DFT results

Calculations on Ti₂Cl₃Br₃ (Pm, No. 6) with PBE+D3(BJ) yield a mean atomic volume of 25.4 Å^3/atom. Calculations on NiRuSi₄ (P4/mmm, No. 123) with MACE-MPA-0 (machine-learned potential) (remark: doubtful: it relaxed to a cell whose proportions differ from the given one's by over 8%) yield a mean atomic volume of 14.4 Å^3/atom. With PET-OMAD-S (machine-learned potential), we obtain for SnPbSSe (P3m1, No. 156) a mean atomic volume of 26.6 Å^3/atom. Calculations on ZrP₂ (Pnma, No. 62) with SevenNet-0 (machine-learned potential) yield a mean atomic volume of 16.9 Å^3/atom. As measured, it has a volume of 16.69 Å³/atom (diffraction). With PBE, we obtain for AuCuY₂ (Fm3̄m, No. 225) a mean atomic volume of 22.4 Å^3/atom. With SevenNet-l3i5 (machine-learned potential), we obtain for W a mean atomic volume of 16.2 Å^3/atom. In experiments on W (Im-3m), the volume is 15.85 Å³/atom (diffraction). Calculations on TaAlO₄ (Cmc2₁, No. 36) with SevenNet-l3i5 (machine-learned potential) yield a mean atomic volume of 12.2 Å^3/atom. In the lab, TaAlO4 (C2/m) shows a volume of 11.73 Å³/atom (diffraction). Calculations on BiNbLi₂O₆ (R3̄, No. 148) with PBE yield a mean atomic volume of 11.6 Å^3/atom.